First-principles data

- KHfO3 (No. 12): TASK (remark: doubtful) harmonic mean of the directional hole effective masses 4.037 m_e
- TiCo2NiSi2 (010) (No. 11), d_slab = 5.4 Å: HSE06 work function Φ 4.57 eV
- CsSnFBr2 (P21/m): HSE06 lattice parameter a 8.744 angstrom, cell parameter along the b axis 4.468 angstrom, lattice parameter c 8.877 angstrom, mass per unit volume 4.317 g/cm³, average distance from each atom to its closest neighbor 2.637 angstrom, conventional unit cell angle β 107.3 degrees
- Co2WSi2 (100) (No. 139), d_slab = 5.3 Å: HSE12s density of states within about 0.2 eV of the Fermi energy 0.425 states/eV per atom
- YAuCuIn (110) (No. 216), d_slab = 9.5 Å: rMS-RPBEl work function Φ 3.65 eV
- PdNb2Se6 (No. 12), neutral Se vacancy defect (site 2 of 3), relative to the pure elements, supercell of 27 atoms: rVV10 formation energy 1.94 eV
- RbICl (No. 63): MACE-MPA-0 (machine-learned potential) ΔHf -1.35 eV per atom
- Sc3IrO (Cmcm), neutral Sc vacancy (15-fold site), 30-atom cell: r2SCAN density of states within about 0.4 eV of the Fermi energy 0.655 states/eV per atom
- YRhBi2 (100) (No. 129), d_slab = 9.0 Å: r2SCAN+SOC calculated Eg 0.00 eV
- hexagonal Ga2S3 (No. 169), Sb on the Ga site (site 1 of 2), substitution level 1/12: PBEsol ΔE_sub 1.90 eV
- ordered Ba0.5Sr0.25Ca0.25 (No. 216), Zr on the Ca site, substitution level 1/8: r2SCAN+SOC density of states within about 0.4 eV of the Fermi energy 1.415 states/eV per atom
- Y5CS5 (100) (No. 12), d_slab = 17.2 Å: HSE12 work function Φ 2.96 eV
- TaO2 (P21/c), (010) surface, 9.6 Å film: HSE06 calculated direct band gap 1.522 eV [experiment: TaO2 (P42/mnm): band gap = 0.3 eV (film, spectroscopic ellipsometry)]
- NaMnO4 (P21/c), Fe substituting for Mn, 1 in 4: PBEsol (remark: doubtful) calculated maximum gap around the Fermi energy 1.173 eV
- La3YSc2O9 (No. 8), F on the O site (site 3 of 9), substitution level 1/27: HSE06 calculated maximum gap around the Fermi energy 4.264 eV, calculated electronic gap between occupied and empty levels 0.228 eV, total spin moment per cell 1 μ_B, maximum site-projected spin moment 0.059 μ_B
- ZrGe3 (001) (No. 63), d_slab = 7.6 Å: LDA work function Φ 4.44 eV
- AlTiTaO6 (P42nm), (100) surface, 9.2 Å film: AM05 valence band maximum below the vacuum level 7.56 eV
- HfTaAg (101) (No. 129), d_slab = 12.8 Å: LDA work function Φ 4.29 eV
- Ag2Bi2O2SSe (No. 99), P on the Se site, substitution level 1/4: PET-OMat-S (machine-learned potential) (remark: doubtful: it includes the strain energy of another functional's geometry) ΔE_sub 1.53 eV
- TiTaO4 (010) (No. 13), d_slab = 11.3 Å: HSE06 valence band maximum below the vacuum level 5.38 eV
- MoWPt4Si6 (No. 6): LDA density of states within about 0.4 eV of the Fermi energy 0.222 states/eV per atom
- IrB (100) (No. 129), d_slab = 17.1 Å: HISS work function Φ 5.01 eV
- Ti6N2O (No. 162), neutral N vacancy defect, calculated in a cell of 27 atoms: PBEsol+DMFT largest screened d-shell local moment in the paramagnetic phase 0.108 μ_B, largest equal-time local magnetic moment of any d shell 1.592 μ_B
- Hf2Se3Te (P2/m): MN15 (remark: doubtful) calculated maximum gap around the Fermi energy 1.345 eV, calculated electronic gap between occupied and empty levels 1.345 eV